Computed values

Calculations on a two-dimensional (2D) nanosheet of HfSSe (P3m1, No. 156) (1 ML) with r²SCAN+rVV10 (remark: doubtful) yield an E_vac − E_VBM of 6.17 eV.
With DFT-PBEsol, we obtain for the (110) surface of zinc-blende CdS (F-43m) (10.3 Å film) an E_vac − E_VBM of 5.94 eV. Experiment gives CdS (phase not stated) an ionisation energy of 6.7 eV (single crystal, (110) face, 1x1 surface).
Calculations on the (11-20) surface of wurtzite AlAs (P63mc) (8.0 Å film) with DFT-PBEsol yield an E_vac − E_VBM of 5.55 eV. In experiments on AlAs (F-43m), the ionisation energy is 6 eV.
With PBE+D3, we obtain for a two-dimensional (2D) nanosheet of Al₅GaSe₆ (remark: doubtful) an E_vac − E_VBM of 5.61 eV.
Calculations on the (110) surface of zinc-blende InP (F-43m) (16.9 Å film) with DFT-r2SCAN yield an E_vac − E_VBM of 5.40 eV. As measured, it has an ionisation energy of 5.69 eV ((110) face, photoelectric threshold).
Calculations on a sheet of ScAgP2S6 (P-31c) (2 layers) with DFT (LDA) yield an E_vac − E_VBM of 6.07 eV.
With LAK, we obtain for the (111) surface of antifluorite Na2S (Fm-3m) (3.8 Å film) an E_vac − E_VBM of 4.25 eV.
Calculations on a (110)-oriented surface of Cs₂SnBr₂I₄ (Imm2, No. 44) (6.9 Å slab) with DFT-PBE yield an E_vac − E_VBM of 5.81 eV.
With DFT-PBEsol, we obtain for a (112̄0)-oriented surface of ordered CdS₀.₇₅Te₀.₂₅ (R3̄m, No. 166) (3.9 Å slab) an E_vac − E_VBM of 5.24 eV.
Calculations on a (100)-oriented surface of CsKH₂F₄ (I422, No. 97) (14.8 Å slab) with DFT-PBEsol (remark: doubtful: the cells may differ in a second way, such as a distortion that only some of them made, so their differences needn't come from the stated change) yield an E_vac − E_VBM of 7.58 eV.
With PBE+D4, we obtain for a (112̄0)-oriented surface of wurtzite GaAs (P6₃mc, No. 186) (4.0 Å slab) an E_vac − E_VBM of 5.32 eV. In experiments on GaAs (F-43m), the ionisation energy is 5.47 eV (vacuum-cleaved surface).
Calculations on the (11-20) surface of RbYS2 (R-3m) (6.1 Å film) with DFT-PBE yield an E_vac − E_VBM of 4.07 eV.
Calculations on a (100)-oriented surface of InGa₂As₃ (Imm2, No. 44) (6.1 Å slab) with HSE06@PBE yield an E_vac − E_VBM of 5.29 eV.
With DFT-PBE, we obtain for a (001)-oriented surface of TiGe₂O₆ (C2, No. 5) (5.8 Å slab) an E_vac − E_VBM of 7.14 eV.
With HSE06+D3(BJ)-ATM, we obtain for a two-dimensional (2D) nanosheet of WSe₂ an E_vac − E_VBM of 5.46 eV.
Calculations on a two-dimensional (2D) nanosheet of WSSe (R3m, No. 160) (1 ML) with HSE06@PBE (remark: doubtful) yield an E_vac − E_VBM of 5.28 eV.
Calculations on a (001)-oriented surface of θ-Al₂O₃ (21.9 Å slab) with DFT (LDA) yield an E_vac − E_VBM of 6.97 eV.
With r²SCAN+D3(BJ), we obtain for a (100)-oriented surface of GaAl₂NAs₂ (Imm2, No. 44) (5.7 Å slab) an E_vac − E_VBM of 5.42 eV.
Calculations on a two-dimensional (2D) nanosheet of GaS (R3̄m, No. 166) (3L) with PBEsol+D3(BJ) yield an E_vac − E_VBM of 5.79 eV. Experimentally, GaS (P63/mmc) has an ionisation energy of 6.5 eV.
Calculations on a (010)-oriented surface of RbK₅Cl₆ (C2/m, No. 12) (20.0 Å slab) with DFT-PBE yield an E_vac − E_VBM of 5.83 eV.
With r²SCAN+D3(BJ), we obtain for the (010) surface of RbTlTe (Pnma) (5.1 Å film) an E_vac − E_VBM of 2.92 eV.
With DFT-PBEsol, we obtain for a (100)-oriented surface of tetragonal ZrO₂ (10.9 Å slab) (remark: doubtful: the cells may differ in a second way, such as a distortion that only some of them made, so their differences needn't come from the stated change) an E_vac − E_VBM of 5.99 eV.
Calculations on a two-dimensional (2D) nanosheet of Sn₃SSe₅ with DFT-PBEsol (remark: doubtful) yield an E_vac − E_VBM of 5.95 eV.
Calculations on a two-dimensional (2D) nanosheet of BN (in-plane strain ε_xx = ε_yy = +1.6%) with PBE0@PBE yield an E_vac − E_VBM of 7.06 eV.